r2SCAN gives PtSn4 (space group Ccce) a solar-weighted absorptance of a planar surface of 32 %, a Q_LSP (−ε′/ε″) at 532 nm of 0.33, a reflectance R at λ = 532 nm of 67 %, a daylight transmittance at a film thickness of 10 nm of 12 %, a polarization-dependent reflectance difference (532 nm) of 8 points and a principal plasma energy ratio ħω_p,mid/ħω_p,max of 0.93.
r2SCAN+rVV10 gives lithium tetrafluoroaluminate (space group No. 66) a frequency of the lowest-lying optic mode at the zone centre of -52 cm⁻¹ and a maximum zone-center phonon frequency with LO-TO splitting of 784 cm⁻¹.
DD-RSH-CAM with spin-orbit coupling predicts that InSiHS (space group P-3m1) has a computed band gap of 1.72 eV.
r2SCAN's bands with HSE06's correction to the gap (without spin-orbit coupling) predicts that NaZn₂ScO₄ (sodium zinc scandium oxide) (space group No. 166) (temperature: 300, carriers: electrons, doping: 19) has a computed electronic band gap of the bands employed of 3.75 eV.
r2SCAN+rVV10 gives MgRhH (magnesium rhodium hydride) (space group No. 139) a net transport spin polarization along the majority-spin direction of 0.0 %, a Fermi velocity (RMS average) of 5.46 10⁵ m/s, a lowest intraband plasma frequency over all polarization directions of 3.55 eV, a resistivity scaling figure of merit ρ0 × λ of 20.0 10⁻¹⁶ Ω m², a resistivity–mean free path product along the most favorable axis of 18.6 10⁻¹⁶ Ω m² and a ρλ along the worst axis of 20.8 10⁻¹⁶ Ω m².
HSE06 gives Ba₂ZnAs₂ (barium zinc arsenide) (space group No. 72) a computed band gap of 1.21 eV.
r2SCAN+rVV10 gives SrAg₂As₂ (strontium silver arsenide) (space group No. 139) an E_f of -0.53 eV per atom.
r2SCAN predicts that Ge₂K₂O₇Sn₂ (space group No. 164) has a computed Kane energy at the minimum direct band gap of 1.83 eV.
r2SCAN gives YP5O14 (space group C2/c) an E_f of -2.54 eV per atom.
PBE predicts that CuAu₂TaSe₄ (copper gold tantalum selenide) (space group No. 111) has an E_f of -0.41 eV per atom.
r2SCAN predicts that β′-AlNi₂Ti has a r2SCAN electron-phonon resistivity at room temperature in the lowest-resistivity direction of 41.94 μΩ-cm, a ratio of the largest to the smallest principal resistivity calculated with r2SCAN of 1, a ρph(77 K) from Ziman's formula with r2SCAN of 7.60 μΩ-cm, a phonon-limited temperature coefficient of resistivity α (r2SCAN, 300 K) of 0.35 % per K, a Drude relaxation time at room temperature (r2SCAN) of 6.2 fs and a ħω_p (r²SCAN) of 4.35 eV.
r2SCAN+rVV10 predicts that Cl₄Nb₂S₃ (space group No. 1) has a crystal density of 3.34 g/cm^3, an energy relative to competing phases of 14 meV per atom and a cohesive energy of 4.47 eV per atom.
r2SCAN predicts that PbGa₂S₄ (lead gallium sulfide) (space group No. 66) has a V/N of 23.6 A^3/atom.
r2SCAN gives RbYBeF₆ (rubidium yttrium beryllium fluoride) (space group No. 11) a net spin moment of 0.00 μB/atom.
optB86b-vdW predicts that ClGaTe (space group No. 58) has a V/N of 28.8 A^3/atom. When it is measured, the volume is 28.80 Å³/atom (diffraction).
r2SCAN+rVV10 gives potassium hexabromopalladate(IV) (space group No. 87) a pressure derivative of the average refractive index (dn/dP) of 123.32 10⁻³ per GPa, a maximum stress-optic coefficient of 215 per TPa, a highest AO figure of merit for longitudinal acoustic waves of 1129.3 10⁻¹⁵ s³/kg and a Brillouin figure (n⁷p²/ρv)_max of 10794.2 10⁻⁹ m² s/kg.
vdW-DF3-opt2 predicts that AsClHg₃S₄ (space group No. 186) has a V/N of 24.2 A^3/atom.
r2SCAN predicts that CaPbCl₄ (calcium lead chloride) (space group No. 123) has a high-frequency dielectric constant of 3.66.
r2SCAN+rVV10 predicts that thorium monoselenide (space group No. 221) has a crystal density of 10.64 g/cm^3, an energy relative to competing phases of 148 meV per atom, a cohesive energy of 6.12 eV per atom and a DOS(EF) of 0.40 per eV per atom. Measurements on ThSe (NaCl type, Fm-3m) find a density of 10.2 g/cm³ (X-ray density, X-ray diffraction).
HSE06 gives Ho₃TaO₇ (holmium tantalum oxide) (space group No. 20) (remark: 4f levels left out) a computed band gap of 5.11 eV.
r2SCAN predicts that intermetallic Li₂AuGa (space group No. 216) has an E_f of -0.53 eV per atom.
the learned potential PET-MAD, at its own relaxed structure and not DFT's predicts that BiCdO₃ (bismuth cadmium oxide) (space group No. 146) has an average atomic volume at the MLIP-relaxed geometry of 14.46 A^3/atom, a MLIP formation energy of the MLIP-relaxed structure of -1.179 eV per atom and a ML-potential energy above competing phases at the potential's own optimised structure of -11 meV per atom.
HSE06 gives Li2CuBN2 (space group I4/mmm) a computed smallest direct gap of 2.08 eV and a crystal density of 3.09 g/cm^3.
r2SCAN+rVV10 predicts that intermetallic Ca₅Pb₃ (space group No. 193) has a crystal density of 5.23 g/cm^3, an energy relative to competing phases of 29 meV per atom, a cohesive energy of 3.22 eV per atom and a DOS(EF) of 0.71 per eV per atom.
r2SCAN with independent particles and HSE06's gap, at long wavelengths gives SnF₃ (tin fluoride) (space group No. 148) an independent-particle birefringence Δn in the long-wavelength limit of 0.018 and an index of refraction n(λ → ∞) at the independent-particle level of 1.61.
r2SCAN gives AgBO₄Ti (space group No. 173) a crystal density of 4.18 g/cm^3, an energy relative to competing phases of 146 meV per atom and a cohesive energy of 5.83 eV per atom.
r2SCAN predicts that MnNiGaGe₂ (manganese nickel gallium germanide) (space group No. 129) has a V/N of 15.1 A^3/atom.
r2SCAN predicts that O₈Pb₂Si₃ (space group No. 217) has a net spin moment of 0.00 μB/atom.
r2SCAN gives LiN (lithium nitride) (space group No. 47) an E_f of -0.22 eV per atom.
rev-vdW-DF2 gives rhombohedral bismuth(III) selenide an E_f of -0.38 eV per atom. As measured, it has a formation enthalpy of -145.5 kJ/mol (298.15 K, selected average of experimental determinations).
r2SCAN's bands with HSE06's correction to the gap (with spin-orbit coupling) gives AlBr₃CaTe (space group No. 156) (temperature: 300, carriers: holes, doping: 19) a bandgap calculated with spin–orbit coupling (SOC) of 3.23 eV.
r2SCAN+rVV10 gives Ga₂PbS₆Si (space group No. 1) a net spin moment of 0.00 μB/atom.